Simulation summary

With DFT-HSE06, we obtain for Ti2AgAl3 (space group Cmmm) (-0.75% biaxial strain in the (010) plane) a calculated band gap of 0.0 eV.
Calculations on CaScNi2As2 (space group P-3m1) (on the lattice of CaYNi2As2) with PBEsol+DMFT yield a calculated band gap of 0.0 eV.
With optB86b-vdW, we obtain for Mg2Nb2O7 (space group C2/m) a calculated band gap of 3.4 eV.
With DFT-HSE06, we obtain for TaK₃Te₄ (space group I4̄3m, cubic) a calculated band gap of 1.9 eV.
Calculations on WRu3Si2 (space group P4/mmm) with DFT-r2SCAN yield a calculated band gap of 0.0 eV.
With MN15-L, we obtain for VScO₄ (space group P2/c, monoclinic) (-0.8% uniaxial strain along [010]) a calculated band gap of 2.7 eV. In the lab, unstrained VScO4 (I41/amd) shows an optical gap of 3.49 eV (77 K, lowest band of the luminescence excitation spectrum).
With DFT-r2SCAN, we obtain for CuIn (space group P63/mmc) a calculated band gap of 0.0 eV.
With r²SCAN+D3(BJ)-ATM, we obtain for TaLaMg₂O₆ (space group P2₁/c, monoclinic) a calculated band gap of 4.6 eV.
With DFT-PBEsol, we obtain for Al₂In₄AsP₅ (space group P3m1, trigonal) a calculated band gap of 0.7 eV.
Calculations on AlNi₂Nb (space group P4/mmm, tetragonal) (on the lattice of NbPd2Al) with DFT-PBEsol yield a calculated band gap of 0.0 eV. In the lab, unstrained AlNi2Nb (Heusler, Fm-3m) shows a band gap of 0 eV (a metal, no gap).
With DFT-HSE06, we obtain for SnNa₂BeS₄ (space group I4̄, tetragonal) a calculated band gap of 3.4 eV.
Calculations on SrScIr4 (space group F-43m) with HISS yield a calculated band gap of 0.0 eV.